r2SCAN gives the (10-10) surface of wurtzite LaN (space group P63mc) an ionization energy of 2.14 eV.
r²SCAN+rVV10 gives a (010)-oriented orthorhombic BeSiN2 surface (space group Pmc21, no. 26) an ionization energy of 6.60 eV.
r2SCAN predicts that a (111)-oriented cubic LiTl2CoF6 surface (space group Fm-3m, no. 225) has an ionization energy of 5.94 eV.
r²SCAN+U gives the (10-3) surface of CrHfSbO6 (space group P21/c) an ionization energy of 6.04 eV.
r²SCAN+rVV10 predicts that a (001)-oriented tetragonal Ba3Sn2O5S2 surface (space group I4/mmm, no. 139) has an ionization energy of 5.47 eV.
r2SCAN predicts that a (101) slab of paratellurite (TeO2) has an ionization energy of 6.35 eV.
r2SCAN gives a (130)-oriented orthorhombic MgNi2V2O8 surface (space group Cmce, no. 64) an ionization energy of 6.97 eV.
r²SCAN+rVV10 gives the (110) surface of AuAsTe (space group C2/c) an ionization energy of 5.05 eV.
r²SCAN+U predicts that a (21-2)-oriented triclinic Mg8Ni3Mn2O13 surface (space group P-1, no. 2) has an ionization energy of 3.92 eV.
r²SCAN+rVV10 gives a (100)-oriented monoclinic As2Se3 surface (space group C2/m, no. 12) an ionization energy of 5.29 eV.
r2SCAN gives the (100) surface of BeB2C2 (space group Pmmn) an ionization energy of 3.70 eV.
r2SCAN predicts that a (001)-oriented monoclinic ordered Cd0.25Zn0.75Sb2 surface (space group C2, no. 5) has an ionization energy of 4.32 eV.
r2SCAN gives a (0001)-oriented rhombohedral BiInSe2 surface (space group R-3m, no. 166) an ionization energy of 4.53 eV.
r2SCAN gives a (11-20)-oriented trigonal AlSiCN surface (space group P3m1, no. 156) an ionization energy of 5.35 eV.
r2SCAN predicts that the (110) surface of TiO2 (space group Pbcn) has an ionization energy of 7.68 eV. Measurements on TiO2 (P42/mnm) find an ionisation energy of 8.2 eV ((110) face).
r2SCAN predicts that the (10-1) surface of CaBi2O4 (space group C2/c) has an ionization energy of 5.18 eV.
r2SCAN predicts that a (310)-oriented cubic Bi12GeO20 surface (space group I23, no. 197) has an ionization energy of 5.31 eV.
r²SCAN+rVV10 gives a (010)-oriented monoclinic Cs4HgCdSn2 surface (space group C2/m, no. 12) an ionization energy of 1.66 eV.
r2SCAN predicts that a (10-10)-oriented trigonal CdBe5Se6 surface (space group P31m, no. 157) has an ionization energy of 6.36 eV.
r²SCAN+rVV10 predicts that a (110)-oriented orthorhombic InAl2Sb3 surface (space group Cmc21, no. 36) has an ionization energy of 5.02 eV.
r2SCAN predicts that a (001)-oriented tetragonal CsBaBi surface (space group P4/nmm, no. 129) has an ionization energy of 2.26 eV.
r2SCAN predicts that the (0001) surface of Na3TaNb2O6 (space group P-6m2) has an ionization energy of 2.56 eV.
r2SCAN predicts that a (10-14)-oriented rhombohedral PbTa2O6 surface (space group R-3m, no. 166) has an ionization energy of 6.80 eV.
r²SCAN+D4 predicts that the (01-11) surface of Li4Ag2Te3 (space group P-3m1) has an ionization energy of 4.43 eV.
r2SCAN predicts that a (010)-oriented triclinic Tb4Ti3O12 surface (space group P-1, no. 2) (remark: 4f levels left out) has an ionization energy of 5.75 eV.
r²SCAN+U gives a (010)-oriented orthorhombic CsFeF6 surface (space group Cmmm, no. 65) an ionization energy of 9.39 eV.
r2SCAN predicts that a (100)-oriented orthorhombic Bi4WO8Te surface (space group Pnc2, no. 30) has an ionization energy of 5.48 eV.
r²SCAN+rVV10 gives the (010) surface of Sc2Zr8Ir9AuSb10 (space group Cm) an ionization energy of 4.18 eV.
r2SCAN gives the (001) surface of CdSe2 (space group Pbca) an ionization energy of 5.22 eV.
r2SCAN gives the (110) surface of CaSiN2 (space group I-42d) an ionization energy of 4.56 eV.
r2SCAN predicts that a (101)-oriented monoclinic Sr3Ir2O8 surface (space group P21/m, no. 11) has an ionization energy of 3.24 eV.
r2SCAN predicts that the (001) surface of Ac2MgO4 (space group I4/mmm) has an ionization energy of 4.34 eV.